crystal, space group, functional, remark, formation energy [eV per atom], observed
ScAg2Cd, Fm-3m, WC, -, -0.29, -
YScSi2O7, C2, r2SCAN, doubtful: it includes the strain energy of another functional's geometry, -3.51, -
WAg, Pm-3m, SCAN, doubtful: it includes the strain energy of another functional's geometry, 1.34, -
Sr3Pt2O7, C2/m, MACE-MPA-0 (machine-learned potential), -, -1.78, -
Ge2Ga2O5, P-3m1, LDA, -, -1.46, -
CaCuO2, P4/mmm, vdW-DF-cx, -, -2.08, -
AgCuSn2, Pmma, PBEsol, -, -0.02, -
BaSrGe2S6, P-6m2, PBEsol, -, -0.94, -
NiZnSn2, P-3m1, PET-OMat-S (machine-learned potential), -, -0.16, -
Eu3Ni6Si2, Im-3m, PBE+U, -, -0.32, -
rhombohedral Ba2BiTaO6, -, r2SCAN+rVV10, doubtful: it includes the strain energy of another functional's geometry, -2.88, -
stannite Cu2ZnSnS4, -, MACE-MPA-0 (machine-learned potential), -, -0.46, Cu2ZnSnS4 (I-4): formation enthalpy = -0.6058 eV/atom